Lattice constant c: calculated and measured

β-Pu2O3
- calculated, PBEsol: 5.834 Å
- experiment: 5.957 Å (A-type rare earth oxide)
- experiment: 5.918 Å (β, hexagonal)

Bi2Pd (I4/mmm)
- calculated, PBEsol: 12.77 Å
- calculated, r2SCAN: 13.18 Å
- calculated, PBE+D3(BJ): 12.68 Å
- calculated, PBE: 13.09 Å
- calculated, r²SCAN+D3(BJ): 12.95 Å
- experiment: 12.984 Å (β, single crystal, 298 K, X-ray diffraction)

YFe2Si2 (I4/mmm)
- calculated, r2SCAN: 9.43 Å
- calculated, PBEsol: 9.441 Å
- experiment: 9.951 Å (powder X-ray diffraction)
- experiment: 9.92 Å (powder)
- experiment: 9.927 Å (ThCr2Si2 type)

Rb2PtF6 (P-3m1)
- calculated, PBE: 4.989 Å
- calculated, PBEsol: 4.788 Å
- experiment: 4.805 Å (298 K, powder X-ray diffraction)

h-BN
- calculated, rev-vdW-DF2: 6.568 Å
- calculated, r²SCAN+rVV10: 6.526 Å
- calculated, rVV10: 6.655 Å
- experiment: 6.661 Å (hexagonal (layered))

SrPt2Cd4 (P42/mnm)
- calculated, r2SCAN: 4.484 Å
- experiment: 4.482 Å (293 K, diffraction)

TbNi10Si2 (P4/nmm)
- calculated, PBE: 4.667 Å
- experiment: 4.667 Å (diffraction)

CaCu5-type LaCo5
- calculated, PBE: 3.957 Å
- calculated, PBEsol: 3.926 Å
- calculated, r2SCAN: 3.84 Å
- experiment: 3.996 Å (CaCu5 type)
- experiment: 3.966 Å
- experiment: 3.967 Å (293 K, time-of-flight neutron powder diffraction)